DFT results

## chalcopyrite zinc germanium diarsenide (space group I-42d, #122)
r²SCAN results
electronic dielectric permittivity ε_el (r2SCAN meta-GGA): 13.33

## PtGaAl (space group P42/mmc, #131)
r²SCAN results
calculated E_g: 0.00 eV

## actinium oxybromide (space group P4/nmm, #129)
r²SCAN results
volume per atom: 23.5 Å^3/atom
measured: volume = 22.62 Å³/atom (diffraction)

## LaAcO2 (space group P4/mmm)
r²SCAN results
total magnetic moment per atom: 0.00 μB/atom